Calculated properties

With r²SCANh, we obtain for orthorhombic Ca6Cu6BiSbP4 (space group Amm2, orthorhombic) a calculated bandgap of 0.48 eV. With r²SCAN, we obtain for Pb2Cu2S2F3 (space group P4/nmm) a calculated bandgap of 0.00 eV. With HSE06, we obtain for monoclinic Al5Si18C20PN4 (space group Pm, monoclinic) a calculated bandgap of 2.52 eV. Calculations on monoclinic CdZn3SeS3 (space group Cm, monoclinic) with HSE06 yield a calculated bandgap of 2.66 eV. Calculations on triclinic Rb3Sc2AlF12 (space group P-1, triclinic) (spin-restricted) with r²SCAN yield a calculated bandgap of 6.73 eV. Calculations on trigonal Mg3W4Se4S4Cl6 (space group P3, trigonal) with G0W0 with spin-orbit coupling yield a calculated bandgap of 2.22 eV. Calculations on orthorhombic Li2WO4·H2O (space group Pna21, orthorhombic) with HSE06 yield a calculated bandgap of 6.63 eV. With HSE06, we obtain for rhombohedral Pm30MgN30S (space group R-3, rhombohedral) (remark: 4f levels left out) a calculated bandgap of 0.84 eV. Calculations on rhombohedral ZnCN2 (space group R-3m, rhombohedral) with HSE06 yield a calculated bandgap of 3.48 eV. As measured, ZnCN2 (I-42d) has a band gap of 4.32 eV (indirect gap). Calculations on rhombohedral CaMgSe2 (space group R-3m, rhombohedral) with HSE06 yield a calculated bandgap of 3.33 eV. Calculations on monoclinic Ga4Al2O9 (space group C2/m, monoclinic) with HSE06 yield a calculated bandgap of 4.62 eV. With r²SCAN+rVV10, we obtain for hexagonal Be (space group P63/mmc, hexagonal) a calculated bandgap of 0.00 eV. In the lab, Be (α) shows a band gap of 0 eV (a metal, no gap). Calculations on trigonal Au2GaAlO4 (space group P-3m1, trigonal) with HSE06 yield a calculated bandgap of 1.41 eV. Calculations on rhombohedral Zn12TiS13 (space group R3, rhombohedral) with HSE06 yield a calculated bandgap of 1.62 eV. Calculations on monoclinic K2Gd4MgHf2O12 (space group C2/c, monoclinic) with HSE06 yield a calculated bandgap of 5.19 eV. With r²SCAN, we obtain for tetragonal Zr5Sn2Si (space group I4/mcm, tetragonal) a calculated bandgap of 0.00 eV. With DD-r²SCANH with spin-orbit coupling, we obtain for rhombohedral K12Hg2BiTe5 (space group R-3m, rhombohedral) a calculated bandgap of 1.97 eV. With r²SCAN, we obtain for orthorhombic Ni2Ir3Zn3 (space group Amm2, orthorhombic) a calculated bandgap of 0.00 eV. Calculations on triclinic MgIn2Ti(BO3)4 (space group P-1, triclinic) with HSE06 yield a calculated bandgap of 4.16 eV. With r²SCAN, we obtain for monoclinic Mg4TiMo3O12 (space group Cm, monoclinic) a calculated bandgap of 1.44 eV. With HSE06, we obtain for tetragonal K2MgSiTe2Se2 (space group P-421m, tetragonal) a calculated bandgap of 2.54 eV. With HSE06, we obtain for cubic Mg2Pa2O7 (space group Fd-3m, cubic) a calculated bandgap of 3.98 eV. With HSE06, we obtain for hexagonal AlTa2N3 (space group P63/mmc, hexagonal) a calculated bandgap of 0.00 eV. With HSE06, we obtain for monoclinic NbCuAu7In (space group Cm, monoclinic) a calculated bandgap of 0.00 eV. With r²SCAN+rVV10, we obtain for hexagonal Ba5(BO3)3Br (space group P63, hexagonal) a calculated bandgap of 3.47 eV. Calculations on monoclinic ordered Ba0.5Ca0.5O2 (space group C2/m, monoclinic) with r²SCAN yield a calculated bandgap of 2.97 eV. With r²SCAN+U, we obtain for orthorhombic CuMnVO4 (space group Cmcm, orthorhombic) a calculated bandgap of 1.24 eV. Calculations on tetragonal Na7AgTe4 (space group P42/nmc, tetragonal) with HSE06 yield a calculated bandgap of 2.52 eV. Calculations on orthorhombic YScOSe2 (space group Pnma, orthorhombic) with HSE06 yield a calculated bandgap of 2.16 eV. With PBEsol, we obtain for Hf2CuGe2PS (space group P4/nmm) a calculated bandgap of 0.00 eV. With HSE06, we obtain for orthorhombic Ca3Sn2O7 (space group Amm2, orthorhombic) a calculated bandgap of 3.99 eV. Calculations on monoclinic In5RhTe3O18 (space group C2, monoclinic) with G0W0 with spin-orbit coupling yield a calculated bandgap of 2.11 eV.